We ran GGA-PBEsol on LaGaZn (space group C2/m, no. 12) and found that its computed band gap is 0.00 eV.
We ran GGA-PBEsol on NaLuO2 (space group P63/mmc, no. 194) (at 2 GPa) and found that its lowest optical phonon at the zone centre (negative if imaginary) is 36.04 cm⁻¹, its mean electronic relative permittivity is 3.743, its long-wavelength refractive index (mean over directions) is 1.935 and its birefringence (extraordinary less ordinary index) is -0.261.
We ran r²SCAN on Sr4PBiO (space group I4mm, no. 107) and found that its electron effective mass is 0.27 m_e.
We ran LDA (VWN) on Mg3Pt2Ag (space group P4/mmm) and found that its density of states within about 0.2 eV of the Fermi level is 0.271 states/eV per atom.
As measured, Ga2Te5 (I4/m) has a smallest direct gap of 1.36 eV (film, optical absorption corrected for scattering). We ran HSE on digallium pentatelluride (space group I4/m, no. 87) (+2.25% uniaxial strain along [100]) and found that its computed band gap is 1.67 eV.
We ran r²SCAN on V3Co4Zn (space group R-3m, no. 166) (on the lattice of Ti3Co4Zn) and found that its mean distance to the nearest neighbour is 2.493 Å and its mean distance from the V site to its first shell of neighbours is 2.668 Å.
When CuIn3Sb2Te2 (space group P-4m2, no. 115) (-3% uniaxial strain along [100], other dimensions held) is calculated with PET-OMAD-S (machine-learned potential), the lowest optical phonon at the zone centre (negative if imaginary) is 32.51 cm⁻¹.
When TiRh3 (space group Pm-3m, no. 221) (+1.5% uniaxial strain along [001]) is calculated with HSE, the lowest optical phonon at the zone centre (negative if imaginary) is 164.2 cm⁻¹.
When L12 Pt3Ag (space group Pm-3m) (-1% uniaxial strain along [110]) is calculated with optB88-vdW, the mean Fermi velocity is 4.017 10⁵ m/s, the energy relative to the unstrained cell is 0.878 meV/atom and the uniaxial stress, positive in tension is -1.811 GPa.
When Pd6Te3Se (space group R3, no. 146) is calculated with GGA-PBEsol, the density of states within about 0.4 eV of the Fermi level is 0.357 states/eV per atom, the shear modulus (Hill average) is 33.71 GPa, the Young's modulus (Hill average) is 90.66 GPa, the highest zone-centre vibration of the computed cell is 211.8 cm⁻¹, the energy of mixing from Pd3Te2 and Pd3Se2 in the R32 structure is 2.397 meV/atom and the Poisson's ratio (Hill average) is 0.345.
When hexagonal ScRuSi is calculated with GGA-PBEsol, the resistivity at 300 K is 92.8 μΩ cm.
We ran r²SCAN on La3CuGe3 (space group Imm2, no. 44) (-2% biaxial strain in the (001) plane) and found that its longest distance from Ge to its first shell of neighbours is 2.611 Å and its strain normal to the (001) plane is 1.257 %.